## ZnSiSbAs in Pc, no. 7, 2 + 2 superlattice
DFT-PBEsol results
remark: doubtful
hole conductivity effective mass (directional harmonic mean): 0.121 m₀

## SnMoO4 in I41md
DFT-r2SCAN results
average volume per atom: 11.8 Å3/atom

## ZrSnO<sub>4</sub> in P-42<sub>1</sub>m, no. 113, 2 + 2 superlattice
r2SCAN0 results
calculated VBM–CBM gap: 5.71 eV

## YPdAsP in P4/nmm, no. 129
PBEsol+U results
average volume per atom: 18.1 Å3/atom

## Zr<sub>2</sub>PdPtCu<sub>2</sub>In<sub>2</sub> in P-4m2, no. 115, 1 + 1 superlattice
DFT (LDA) results
electronic DOS in a window of about ±0.4 eV centered on the Fermi energy: 0.436 states/eV per atom

## W<sub>2</sub>B<sub>3</sub> in Cmcm, no. 63
DFT-HSE06 results
electronic DOS in a window of about ±0.4 eV centered on the Fermi energy: 0.309 states/eV per atom

## Sc<sub>2</sub>NiPd in P4/mmm, no. 123, 2 + 2 superlattice
DFT-PBEsol results
calculated VBM–CBM gap: 0.00 eV

## TiW<sub>2</sub>Mn in P4/nmm, no. 129
DFT-r2SCAN results
electronic DOS in a window of about ±0.4 eV centered on the Fermi energy: 0.548 states/eV per atom

## 1T-TaSe<sub>2</sub>
DFT (LDA) results
electronic DOS in a window of about ±0.4 eV centered on the Fermi energy: 0.491 states/eV per atom

## Ti2CO in P4/mmm
DFT-HSE06 results
electronic DOS in a window of about ±0.4 eV centered on the Fermi energy: 0.349 states/eV per atom

## LaYTa2O8 in P2/c, 2 + 2 superlattice
SevenNet-0 (machine-learned potential) results
formation enthalpy: -3.29 eV per atom

## Zn<sub>2</sub>SnPbPBi<sub>2</sub>Sb in P1, no. 1, 1 + 1 superlattice
PBEsol+D3 results
calculated VBM–CBM gap: 0.00 eV

## GdAl<sub>2</sub> in P6/mmm, no. 191
DFT-r2SCAN results
calculated VBM–CBM gap: 0.00 eV

## InCl in Fm-3m, no. 225
AFQMC results
average volume per atom: 32.6 Å3/atom
measured: InCl (P213): volume = 29.56 Å³/atom (diffraction)

## 2H-YCuO<sub>2</sub> in P6<sub>3</sub>/mmc, no. 194
DFT-HSE06 results
calculated VBM–CBM gap: 4.01 eV
measured: YCuO2 (phase not stated): optical gap = 3.5 eV

## ZrTaSiGe3 in Pmm2, 1 + 1 superlattice
DFT-HSE06 results
electronic DOS in a window of about ±0.4 eV centered on the Fermi energy: 0.353 states/eV per atom

## ZrTaC2 in P-3m1, 3 + 3 superlattice
DFT-r2SCAN results
Debye temperature Θ<sub>D</sub> from the average sound velocity: 644.7 K

## rock-salt GaTe in Fm-3m, no. 225
DFT-PBEsol results
average volume per atom: 24.4 Å3/atom
measured: GaTe (C2/m): volume = 29.94 Å³/atom (diffraction)

## AgGa<sub>3</sub>P<sub>2</sub>Se<sub>2</sub> in P-4m2, no. 115
PET-MAD-S 1.6 (machine-learned potential) results
bulk modulus B: 64 GPa

## LaRhBC in P4/nmm, no. 129
DFT-PBEsol results
formation enthalpy: -0.40 eV per atom

## ordered Mo<sub>0.25</sub>W<sub>0.75</sub> in Immm, no. 71
rev-vdW-DF2 results
electronic DOS in a window of about ±0.4 eV centered on the Fermi energy: 0.527 states/eV per atom

## Pd<sub>2</sub>AlCu in P4/mmm, no. 123, 1 + 1 superlattice
DFT-r2SCAN results
electronic DOS in a window of about ±0.4 eV centered on the Fermi energy: 0.208 states/eV per atom

## MnFe<sub>2</sub>Ge in P4/mmm, no. 123
WC results
electronic DOS in a window of about ±0.4 eV centered on the Fermi energy: 0.804 states/eV per atom
spin polarization near the Fermi level: -14.33 %
largest single-site spin moment (m<sub>max</sub>): 2.201 Bohr magnetons
magnetocrystalline anisotropy energy E<sub>MCA</sub> (positive favors an easy axis): -0.059 meV atom⁻¹
MAE density (easy axis if positive): -0.805 MJ/m³
M<sub>orb</sub> for the most magnetic atomic species: 0.030 Bohr magnetons

## Pt6AgAu in P4/mmm, 1 + 1 superlattice
vdW-DF-cx results
electronic DOS in a window of about ±0.4 eV centered on the Fermi energy: 0.963 states/eV per atom